PET-MAD-S 1.6 (machine-learned potential) predicts that ordered LiBS0.5TeSe0.5 [#5] has an average volume per atom of 19.4 Å³/atom.

hybrid DFT (HSE06) predicts that Y3InN [#221] (+0.75% equibiaxial strain in (001)) has an average volume per atom of 22.4 Å³/atom.

DFT (PBEsol) predicts that GaP2 [#205] has an average volume per atom of 17.4 Å³/atom.

DFT (PBEsol) predicts that ordered In1.5Ga1.5AsBi2 [#25] has an average volume per atom of 31.4 Å³/atom.

DFT (PBEsol) gives Al2ZnGeN4 [I-4] an average volume per atom of 10.9 Å³/atom.

r2SCAN+SOC predicts that NbPt3 [#221] has an average volume per atom of 15.7 Å³/atom. Experimentally, NbPt3 (P21/m) has a volume of 15.35 Å³/atom (diffraction).

DFT-LDA predicts that Ge3Si2C3 [Fmm2] has an average volume per atom of 12.9 Å³/atom.

DFT (PBEsol) predicts that Li4Ag3AuS4 [#12] has an average volume per atom of 18.5 Å³/atom.

vdW-DF-cx predicts that Ba2CuO2F [#166] (-1% equibiaxial strain in (0001)) has an average volume per atom of 21.4 Å³/atom.

optB88-vdW gives lithium hexahydridoplatinate(IV) (Li2PtH6) [#225] (+2.4% equibiaxial strain in (001)) an average volume per atom of 8.6 Å³/atom.

DFT-LDA gives CrAl2 [#191] an average volume per atom of 13.1 Å³/atom.

r2SCAN+D3(BJ)-ATM+SOC gives IrRhPt10 [#139] an average volume per atom of 15.0 Å³/atom.

DFT (r2SCAN) predicts that Ti3PtZn2 [P4mm] has an average volume per atom of 15.5 Å³/atom.

DFT-LDA predicts that aluminium thiophosphate (AlPS4) [#82] has an average volume per atom of 20.8 Å³/atom. Experiment gives AlPS4 (P222) a volume of 23.99 Å³/atom (diffraction).

DFT-LDA predicts that GePbSi2C3Sn [#8] has an average volume per atom of 15.1 Å³/atom.

hybrid DFT (HSE06) gives KRhO2 [P-3m1] an average volume per atom of 12.7 Å³/atom.